Computed values

rhombohedral La1 Se2 Tl1 [R-3m]
functional: r2SCAN+rVV10
volume: 31.8 Å³ per atom

tetragonal F4 K1 Tb1 [I41/amd]
functional: r²SCAN
volume: 15.1 Å³ per atom

Li2CaO2 [P-3m1]
functional: BEEF-vdW
volume: 10.8 Å³ per atom

tetragonal Ac1 Bi1 Pb1 Pd1 [P4/nmm]
functional: GGA-PBE
volume: 29.7 Å³ per atom

tetragonal In1 Ir2 Zr2 [P4/mbm]
functional: r²SCAN
volume: 19.0 Å³ per atom

Tl2BrF [R-3m]
functional: r2SCAN+rVV10
volume: 27.1 Å³ per atom

hexagonal Ho2 Rh1 Si3 [P63/mmc]
functional: r²SCAN
volume: 18.6 Å³ per atom
experiment: Ho2 Rh1 Si3 (P-62c): volume 18.41 Å³/atom (diffraction)

hexagonal La1 Ni2 [P6/mmm]
functional: r²SCAN
volume: 19.1 Å³ per atom
experiment: La1 Ni2 (Fd-3m): volume 15.86 Å³/atom (diffraction)

hexagonal As1 Mn1 Ru1 [P-62m]
functional: r²SCAN
volume: 14.8 Å³ per atom
experiment: volume 14.76 Å³/atom (diffraction)

rhombohedral N2 Sc1 Zr1 [R-3m]
functional: HSE
volume: 11.6 Å³ per atom

Rb2AgSbCl6 [P21/c]
functional: r2SCAN+rVV10
volume: 28.4 Å³ per atom

Ca2P2O7 [P21/c]
functional: r²SCAN
volume: 13.0 Å³ per atom
experiment: Ca2P2O7 (P41): volume 12.27 Å³/atom (diffraction)